First-principles data

With rSCAN, we obtain for tetragonal TiTaC2 (space group P4/mmm) (remark: doubtful) an electronic DOS in a window of about ±0.4 eV centered on the Fermi energy of 0.282 states/eV per atom.

Calculations on cubic ordered Mg0.25Cd0.75Ag (space group Im-3m) with DFT-PBEsol yield an electronic DOS in a window of about ±0.4 eV centered on the Fermi energy of 0.251 states/eV per atom, a max. Γ phonon freq. (computed cell) of 220.3 cm-1 and an enthalpy of mixing ΔH_mix from the Pm-3m end members MgAg and CdAg of -6.473 meV atom⁻¹.

With DFT-r2SCAN, we obtain for Al (space group R-3m) an electronic DOS in a window of about ±0.4 eV centered on the Fermi energy of 0.203 states/eV per atom.

Calculations on Cu (copper) with rSCAN yield an electronic DOS in a window of about ±0.4 eV centered on the Fermi energy of 0.301 states/eV per atom.

With AM05, we obtain for fcc lanthanum metal (space group Fm-3m) an electronic DOS in a window of about ±0.4 eV centered on the Fermi energy of 1.604 states/eV per atom.

With LAK, we obtain for trigonal Cu3Zn2Be (space group P-3m1) an electronic DOS in a window of about ±0.4 eV centered on the Fermi energy of 0.238 states/eV per atom.

With DFT-PBE, we obtain for tetragonal BiY2As (space group P4/mmm) an electronic DOS in a window of about ±0.4 eV centered on the Fermi energy of 0.125 states/eV per atom, a max. Γ phonon freq. (computed cell) of 182.9 cm-1 and an enthalpy of mixing ΔH_mix from the Fm-3m end members YAs and YBi of 90.46 meV atom⁻¹.

With rSCAN, we obtain for tetragonal In (indium metal) (space group I4/mmm) an electronic DOS in a window of about ±0.4 eV centered on the Fermi energy of 0.413 states/eV per atom.

Calculations on orthorhombic Ni2ZrSi2 (space group Fmmm) with DFT-PBEsol yield an electronic DOS in a window of about ±0.4 eV centered on the Fermi energy of 0.602 states/eV per atom, a GH of 90.03 GPa, a Young's modulus (Voigt–Reuss–Hill average) of 232.5 GPa, a Hill-averaged Poisson ratio of 0.291, an isotropic aggregate VP of 6.829 km/s and a polycrystalline shear wave velocity of 3.707 km/s.

Calculations on cubic PbSc3S4 (space group Pm-3m) with DFT (LDA) yield an electronic DOS in a window of about ±0.4 eV centered on the Fermi energy of 0.510 states/eV per atom, a GH of 51.78 GPa, a Young's modulus (Voigt–Reuss–Hill average) of 131.9 GPa, a Hill-averaged Poisson ratio of 0.274, an isotropic aggregate VP of 5.652 km/s and a polycrystalline shear wave velocity of 3.154 km/s.

With DFT-r2SCAN, we obtain for fcc elemental lithium an electronic DOS in a window of about ±0.4 eV centered on the Fermi energy of 0.441 states/eV per atom, an intraband plasma frequency ωp (isotropic average) of 6.899 eV, a bulk resistivity × MFP, directional mean of 9.598 10⁻¹⁶ Ω m² and a ΔE vs. BCC of 1.62 meV atom⁻¹. In experiments on Li (Im-3m), the plasma energy is 6.4 eV (Drude fit to optical data).

Calculations on cubic Pb3ScSe4 (space group Pm-3m) with LAK (remark: doubtful) yield an electronic DOS in a window of about ±0.4 eV centered on the Fermi energy of 0.507 states/eV per atom.

Calculations on B2 cobalt monoaluminide with DFT-PBE yield an electronic DOS in a window of about ±0.4 eV centered on the Fermi energy of 0.424 states/eV per atom.

With LAK, we obtain for rutile tungsten(IV) oxide an electronic DOS in a window of about ±0.4 eV centered on the Fermi energy of 0.278 states/eV per atom.

With DFT-r2SCAN, we obtain for TiAl (space group P-3m1) (4 + 4 superlattice) an electronic DOS in a window of about ±0.4 eV centered on the Fermi energy of 0.802 states/eV per atom.

With optB88-vdW, we obtain for HfAlB4 (space group Pmmm) an electronic DOS in a window of about ±0.4 eV centered on the Fermi energy of 0.136 states/eV per atom.